We ran GGA-PBEsol on indium gallium aluminum selenide (InGaAl2Se6) (P1) and found that its shear modulus (Hill average) is 18.50 GPa, its Young's modulus (Hill average) is 46.02 GPa, its highest zone-centre vibration of the computed cell is 402.0 cm⁻¹, its energy of mixing from GaAlSe3 and InAlSe3 in the Cc structure is 2.001 meV/atom, its Poisson's ratio (Hill average) is 0.244 and its longitudinal speed of sound in a polycrystal is 3.435 km/s.
When Be6MnFeCo2Zn6 (I-42m) is calculated with vdW-DF-cx (remark: doubtful: it includes the strain energy of another functional's geometry), the energy of mixing from Be3MnCoZn3 and Be3FeCoZn3 in the P-4m2 structure is -1.741 meV/atom.
When cesium potassium silver oxide (CsKAg2O2) (Immm) is calculated with MACE-MPA-0 (machine-learned potential), the volume is 26.1 Å³ per atom.
When SnSi3S4Se4 (P1) is calculated with MACE-MPA-0 (machine-learned potential), the volume is 26.9 Å³ per atom.
When WPSb (Cmc21) is calculated with PET-OMat-S (machine-learned potential), the volume is 18.6 Å³ per atom.
We ran r2SCAN+rVV10 on an ultrathin sheet of tungsten hafnium selenide (WHfSe4) (Cm) (1 layer thick) and found that its density of states within about 0.2 eV of the Fermi level is 0.483 states/eV per atom.
When GaAlAsSb (Cm) is calculated with LDA, the calculated widest gap near the Fermi level is 0.255 eV and the calculated gap between filled and empty levels is 0.255 eV.
We ran HSE06@PBE on the (100) face of gallium aluminum antimonide (Ga2Al3Sb5) (C2) (slab thickness = 19.4 Å) and found that its calculated band gap is 0.91 eV.
When La2Zr2O7 pyrochlore is calculated with GGA-PBEsol, the lattice constant a is 10.74 Å, the density is 6.141 g/cm³, the mean distance to the nearest neighbour is 2.159 Å and the mean distance from La to its 8 nearest neighbours is 2.540 Å. In the lab, it shows a = 10.819 Å (powder XRD) and a density of 6.05 g/cm³.
We ran GGA-PBE on O substituting for N in ScHfCN (R3m) (25% O) and found that its density of states within about 0.4 eV of the Fermi level is 0.118 states/eV per atom.
We ran LDA on the (11-20) face of scandium cadmium indium oxide (ScCdInO4) (R3m) (slab thickness = 8.5 Å) and found that its calculated band gap is 1.60 eV.
When a neutral Se interstitial in GeSb2Se4 (R-3m) (28-atom cell) is calculated with SCAN, the density of states within about 0.4 eV of the Fermi level is 0.406 states/eV per atom.